Computed values

[r2SCAN] Mo2Al8Si in C2/m: volume = 16.0 Å³/atom
[r2SCAN] Pu2Zn17 in R-3m: volume = 15.7 Å³/atom
[r2SCAN] SrPt2B2C in I4/mmm: volume = 13.4 Å³/atom
[r2SCAN+rVV10] Cs2CdO2 in C2/m: volume = 26.2 Å³/atom
[r2SCAN+rVV10] C6H6I2N2O in P-1: volume = 13.0 Å³/atom [measured: volume = 13.46 Å³/atom (293 K, diffraction)]
[r2SCAN+U] Cs2UTeI5 in I4mm: volume = 47.3 Å³/atom
[r2SCAN+rVV10] BaCuSb in P63/mmc: volume = 28.7 Å³/atom
[r2SCAN] Cu3MnGa2Se6 in Fdd2: volume = 22.0 Å³/atom
[r2SCAN] IrCu5Ga2 in Pbam: volume = 12.5 Å³/atom
[r2SCAN] Y5Si3N9 in Cmce: volume = 12.6 Å³/atom
[r2SCAN+rVV10] SiS2 in P21/c: volume = 23.4 Å³/atom [measured: SiS2 (I-42d): volume = 21.34 Å³/atom (diffraction)]
[r2SCAN+rVV10] Y2MgTe4 in C2/m: volume = 32.0 Å³/atom
[r2SCAN+rVV10] BaAgCuBr5 in C2/c: volume = 30.1 Å³/atom
[r2SCAN] ZrMoSi in Pmmn: volume = 17.1 Å³/atom
[r2SCAN] BaPtZn3 in Imma: volume = 22.5 Å³/atom
[r2SCAN+rVV10] Bi2Sn3S8 in C2/m: volume = 26.2 Å³/atom
[r2SCAN+rVV10] Sr2MgPd4Bi3 in P-4m2: volume = 24.1 Å³/atom
[r2SCAN+rVV10] Ba2AuGaTe5 in Cmc21: volume = 33.8 Å³/atom
[r2SCAN] RuRh2 in I4/mmm: volume = 13.7 Å³/atom
[r2SCAN+U] Ca2NbVO6 in P-1: volume = 11.7 Å³/atom
[r2SCAN] KNaPtH6 in P312: volume = 14.5 Å³/atom
[r2SCAN] HgZrF5 in P21/c: volume = 14.7 Å³/atom
[r2SCAN] Hf2TiNi3PdAs4 in Pm: volume = 15.9 Å³/atom
[r2SCAN] YRhAg2 in I4/mmm: volume = 18.3 Å³/atom